Calculated properties

At the PBEsol level, a (110)-oriented surface of D03 TaW3 (6.7-Å-thick slab) shows a surface energy of 3.5 J/m².

According to LDA, a 2D form of trigonal InPN2 [P3m1, #156] (4-layer stack) has a near-Fermi-level density of states (DOS, window half-width ≈ 0.2 eV) of 0.216 states/eV per atom.

According to PET-MAD-S 1.6 (machine-learned potential), a neutral Zr vacancy (site 2 of 3) in Zr10Al6O [P-31m] (34-atom cell, from the pure elements) has a formation enthalpy of 2.4 eV.

At the PBE+D3(BJ) level, a 2D form of rhombohedral Zn2PI [R3m, #160] (3-layer stack) shows a directional harmonic mean hole mass ⟨1/m_h*⟩⁻¹ of 0.180 mₑ.

According to PBEsol, a (001) thin film of lithium iodide (approx. thickness 15 Å, Ag instead of the outermost Li) has an E_vac − E_VBM of 5.0 eV.

At the r2SCAN level, Ag2Ti3TeP6O24 [R3] shows a density ρ of 3.718 g/cm3, an average nearest-neighbor distance of 1.634 Å, an a of 8.553 Å, a unit-cell edge length c of 22.35 Å and a mean interatomic distance between silver and its 6 nearest neighbouring atoms of 2.557 Å.

At the PBE+D3(BJ) level, a 2D form of trigonal platinum disulfide [P-3m1, #164] (layer count 1) shows an average nearest-neighbor distance of 2.392 Å, a vertical height h between the lowest and highest atoms of 2.484 Å and an a of 3.541 Å.

At the PBEsol level, a (010)-oriented surface of monoclinic CdBiO2Br [P21/m, #11] (8.4-Å-thick slab) shows an E_vac − E_VBM of 6.3 eV.

According to r²SCAN+D3(BJ), a (010)-oriented surface of monoclinic sodium hydroxide (8.4-Å-thick slab) has an E_vac − E_VBM of 4.5 eV.

According to SevenNet-0+D3(BJ) (machine-learned potential), SnSiO4 [Pmmm] has a Voigt–Reuss–Hill shear modulus of 109.9 GPa, a VRH-averaged elastic modulus E of 283.8 GPa, a Poisson's ratio (Hill) of 0.291, a longitudinal acoustic velocity (polycrystalline average) of 8.067 km s⁻¹, a polycrystalline shear wave velocity of 4.381 km s⁻¹ and a θ_D from the mean sound velocity of 671.3 K.

According to PET-MAD-S 1.6 (machine-learned potential), rock-salt tin selenide has a V/N of 27 Å³ per atom. As measured, SnSe (Fm-3m) has a volume of 27.27 Å³/atom (diffraction).

At the HSE06 level, a (11-20)-oriented surface of trigonal Al2NP [P3m1, #156] (7.0-Å-thick slab) shows a computed E_g^dir of 2.396 eV.

At the PBE+D3 level, InBNAs [P3m1] shows a computed occupied-unoccupied gap of 0.000 eV.

At the BLYP level, a (110)-oriented surface of orthorhombic FeCoPt2 [Pmmm, #47] (6.5-Å-thick slab) (remark: doubtful: it includes the strain energy of another functional's geometry) shows a surface energy of 1.3 J/m².

According to PBEsol, a (111)-oriented surface of cubic Ru3Pt [Pm-3m, #221] (6.6-Å-thick slab) has a near-Fermi-level density of states (DOS, window half-width ≈ 0.2 eV) of 1.178 states/eV per atom.

According to PBE, rhombohedral NiCoSi4 [R-3m, #166] has a near-Fermi-level density of states (DOS, window half-width ≈ 0.2 eV) of 0.190 states/eV per atom.

At the HSE06@PBE level, a (11-20) thin film of ordered Cd0.5Zn0.5O (~8 Å thick, indexed on the ordered crystal's axes, outermost Cd replaced by Sn) shows an E_vac − E_VBM of 6.2 eV.

According to rev-vdW-DF2, the Sb_Te defect (site 2 of 4) in monoclinic ordered Sn0.2Ge0.8S0.2Te0.8 [Cm, #8] (substitution level 1/12) has a substitution energy E_sub of 0.7 eV.

At the RPBE level, pyrite-type gold diantimonide shows a near-Fermi-level density of states (DOS, window half-width ≈ 0.4 eV) of 0.421 states/eV per atom.

According to PBE, a (11-20)-oriented surface of rhombohedral ordered AlP0.2As0.6Sb0.2 [R3m, #160] (6.1-Å-thick slab) (remark: doubtful: the gap is so narrow that the bands may be crossed or inverted) has a computed E_g^dir of 0.130 eV.

According to PBE+D3(BJ), In2Ga2Se3Te [P3m1] has an a of 3.969 Å and a unit-cell edge length c of 16.38 Å.

According to PBEsol, a (010)-oriented surface of orthorhombic HfSnO4 [Cmmm, #65] (6.8-Å-thick slab) has an E_vac − E_VBM of 7.6 eV.

At the optB88-vdW level, tetragonal In4Sn3Pb [I-42m, #121] (remark: doubtful: it includes the strain energy of another functional's geometry) shows a mixing energy relative to InSn and InPb in the I-4m2 structure of -2.333 meV atom⁻¹.

At the HSE03 level, cubic BaSrTiSnO6 [F-43m, #216] shows a computed band gap E_g of 4.7 eV.